Computed values

monoclinic CdSSeZn (P2/m, #10) was studied in DFT (r2SCAN), where its a equals 6.622 Å, its cell parameter along the b axis equals 3.820 Å, its lattice parameter c equals 6.625 Å, its density equals 6.072 g/cc, its average nearest-neighbor distance equals 2.681 Å and its ∠(a, c) of the conventional cell equals 109.5 degrees.
ZrPd2NiGe2 (P-4m2) was studied in DFT (r2SCAN), where its a equals 3.820 Å, its lattice parameter c equals 6.702 Å, its density equals 8.625 g/cc and its average nearest-neighbor distance equals 2.596 Å.
Within DFT (r2SCAN), tetragonal Al3Co3Nb2 (P4mm, #99) is found to have an a of 3.814 Å, a lattice parameter c of 7.494 Å, a density of 6.756 g/cc, an average nearest-neighbor distance of 2.557 Å, a shortest Co–neighbor distance in the first coordination shell of 2.460 Å and a longest Co–X distance (X = first-shell neighbor) of 2.749 Å.
Ta3N5 (Cmcm) (-1.5% uniaxial strain along [001]) was studied in DFT (r2SCAN), where its a equals 3.900 Å, its cell parameter along the b axis equals 10.30 Å, its lattice parameter c equals 10.15 Å, its density equals 9.979 g/cc, its average nearest-neighbor distance equals 1.998 Å and its shortest N–neighbor distance in the first coordination shell equals 1.950 Å. In the lab, Ta3N5 (Cmcm) shows a = 3.893, b = 10.264, c = 10.264 Å (diffraction, on the paper's own axes). In the lab, unstrained Ta3N5 (Cmcm) shows a density of 9.85 g/cm³.
hexagonal AlC3Cr2Ta2 (P6_3/mmc, #194) ((0001) plane strained biaxially by +1%) was studied in DFT (PBEsol), where its a equals 3.055 Å, its lattice parameter c equals 22.54 Å, its density equals 9.645 g/cc, its average nearest-neighbor distance equals 2.157 Å, its shortest C–neighbor distance in the first coordination shell equals 1.977 Å and its longest C–X distance (X = first-shell neighbor) equals 2.219 Å.
Within DFT (PBEsol), tetragonal ordered In0.25Al0.75As (I4/mmm, #139) is found to have an a of 5.362 Å, a lattice parameter c of 10.78 Å, a density of 5.310 g/cc and an average nearest-neighbor distance of 2.637 Å.
monoclinic CoCu3Fe2 (Pm, #6) was studied in DFT (PBEsol), where its a equals 2.446 Å, its cell parameter along the b axis equals 4.121 Å, its lattice parameter c equals 6.742 Å, its density equals 8.897 g/cc, its average nearest-neighbor distance equals 2.437 Å and its ∠(a, c) of the conventional cell equals 97.22 degrees.
Within DFT (r2SCAN), triclinic ordered Hf3Te0.75S0.25 (P1, #1) ((001) plane strained biaxially by +1.2%) is found to have an a of 5.538 Å, a cell parameter along the b axis of 8.401 Å, a lattice parameter c of 8.280 Å, a density of 12.30 g/cc, an average nearest-neighbor distance of 2.797 Å and a shortest Hf–neighbor distance in the first coordination shell of 2.652 Å.
orthorhombic As3B6InN4 (Imm2, #44) ((010) plane strained biaxially by -0.8%) was studied in DFT (r2SCAN), where its a equals 3.020 Å, its cell parameter along the b axis equals 3.062 Å, its lattice parameter c equals 30.79 Å, its density equals 5.372 g/cc, its average nearest-neighbor distance equals 1.817 Å and its shortest In–neighbor distance in the first coordination shell equals 2.123 Å.
hexagonal NbS2 (P-6m2, #187) (at 2 gigapascals) was studied in r²SCAN+D3(BJ), where its a equals 3.306 Å, its lattice parameter c equals 6.315 Å, its density equals 4.361 g/cc, its average nearest-neighbor distance equals 2.460 Å, its shortest S–neighbor distance in the first coordination shell equals 2.460 Å and its longest S–X distance (X = first-shell neighbor) equals 2.460 Å. As measured, NbS2 (P-6m2) has a = 3.29 Å (film, 1 layer, 30 K, LEED). As measured, NbS2 (phase not stated) at ambient pressure has a density of 4.4 g/cm³.
Within r²SCAN+D3(BJ), C5H13N3O3 (P-1) (+2% biaxial strain in the (001) plane) is found to have an a of 6.543 Å, a cell parameter along the b axis of 6.816 Å, a lattice parameter c of 10.16 Å, a density of 1.266 g/cc, an average nearest-neighbor distance of 1.109 Å and a shortest C–neighbor distance in the first coordination shell of 1.089 Å. In the lab, C5H13N3O3 (P-1) shows a = 6.439, b = 6.765, c = 10.527 Å (single crystal, 120 K, single-crystal X-ray diffraction, on the paper's own axes).
tetragonal Cl2I2K2Mg (I4/mmm, #139) (at 0.5 gigapascals) was studied in hybrid DFT (HSE06), where its a equals 5.013 Å, its lattice parameter c equals 17.68 Å, its density equals 3.192 g/cc, its average nearest-neighbor distance equals 2.881 Å, its shortest I–neighbor distance in the first coordination shell equals 2.912 Å and its longest I–X distance (X = first-shell neighbor) equals 2.912 Å.
Within DFT (r2SCAN), Hf3Mn2Pd (P4/mmm) (-2% biaxial strain in the (110) plane) is found to have an a of 3.187 Å, a lattice parameter c of 9.407 Å, a density of 13.07 g/cc, an average nearest-neighbor distance of 2.664 Å, a shortest Hf–neighbor distance in the first coordination shell of 2.615 Å and a longest Hf–X distance (X = first-shell neighbor) of 3.187 Å.
Within hybrid DFT (HSE06), monoclinic Ag2CdS2Se2Si (C2, #5) ((001) plane strained biaxially by -1.6%) is found to have an a of 12.91 Å, a cell parameter along the b axis of 5.592 Å, a lattice parameter c of 5.787 Å, a density of 5.059 g/cc, an average nearest-neighbor distance of 2.323 Å and a shortest Cd–neighbor distance in the first coordination shell of 2.589 Å.
Within DFT (r2SCAN), PdAgCuS4 (Imma) is found to have an a of 6.704 Å, a cell parameter along the b axis of 7.099 Å, a lattice parameter c of 10.99 Å, a density of 5.157 g/cc, an average nearest-neighbor distance of 2.352 Å and a shortest Ag–neighbor distance in the first coordination shell of 2.450 Å.
orthorhombic F3PS (Pmn2_1, #31) (at 8 gigapascals) was studied in HSE06+D3, where its a equals 5.786 Å, its cell parameter along the b axis equals 5.485 Å, its lattice parameter c equals 4.329 Å, its density equals 2.901 g/cc and its average nearest-neighbor distance equals 1.592 Å.